Calculated properties

crystal; space group; case; functional; remark; result; measured
Zr₃O; #167; under biaxial strain of +3% in the (11-20) plane; SevenNet-0 (machine-learned potential); -; mean atomic volume 18.8 Å^3/atom; unstrained Zr3O (R-3c): volume = 17.83 Å³/atom (diffraction)
URh₂Si₂; #139; +3.6% (110) biaxial strain, out-of-plane dimension fixed; PBEsol+SOC; -; net magnetic moment μ 0.00 Bohr magnetons per atom; -
CsNa₂P; #166; -; rMGGAC; -; orientationally averaged effective hole mass (harmonic average) 0.580 m_e; -
Pb₂P₂O₇; #12; -; HSE06; -; electron effective mass 0.65 m_e; -
Mn₄As₃; #12; -; PBEsol; not the ground state; formation energy -0.18 eV/atom; -
SiAsS₃; #12; -; TPSS; doubtful: it includes the strain energy of another functional's geometry; formation energy -0.37 eV/atom; -
Zn₂HfSnO₆; #146; -; r2SCAN; -; "unit-cell edge length a 5.277 Å; unit cell dimension c 28.35 Å; crystallographic density Dx 7.635 g/cm³; mean nearest-neighbor separation 2.003 Å"; -
Y₂AuMg; #225; under biaxial strain of +2% in the (111) plane; r2SCAN; -; calculated energy band gap 0.00 eV; -
CoPd₂; #12; AFM, alternating (010) planes; HSE06; -; "DOS near EF (about ±0.4 eV) 0.312 states/eV per atom; maximum atom-resolved spin moment 2.517 μB"; -
Cr₃FeCo₄; #139; -; PBEsol; doubtful; "unit-cell edge length a 3.460 Å; unit cell dimension c 13.91 Å; crystallographic density Dx 8.927 g/cm³; mean nearest-neighbor separation 2.442 Å"; -
Ba2SrAu3In9; Fmm2; -; PBEsol; -; formation energy -0.50 eV/atom; -
Sr2Sn3O8; C2/m; -; PBEsol; -; formation energy -2.22 eV/atom; -
CdZn₅S₆; #146; [11-20] axis strained uniaxially by +3%; HSE06; -; calculated energy band gap 2.98 eV; -
C₁₂H₁₄Cl₄N₄O₂Pt; #2; at 4.5 gigapascals; HSE06+D3(BJ); -; electron effective mass 2.53 m_e; -
CaMnSb₂; #129; -; r2SCAN; -; mean atomic volume 26.2 Å^3/atom; -
RuIr3; Pm-3m; on the lattice of FeIr3; PET-OMat-S (machine-learned potential); -; "GH 241.9 GPa; polycrystalline Young's modulus (Hill) 599.9 GPa; second-order elastic constant C11 623.0 GPa; second-order elastic constant C12 264.8 GPa; second-order elastic constant C44 295.9 GPa; Poisson's ratio (Hill) 0.240"; -